| formula | case | method | result | expt. |
|---|---|---|---|---|
| lonsdaleite Ge | - | optB86b-vdW | atomic volume 23.9 Å3/atom | Ge (Fd-3m): volume = 22.63 Å³/atom (diffraction) |
| CdBr2 | sheet | DFT-PBEsol | hole eff. mass (directional harmonic avg.) 0.806 m_e | - |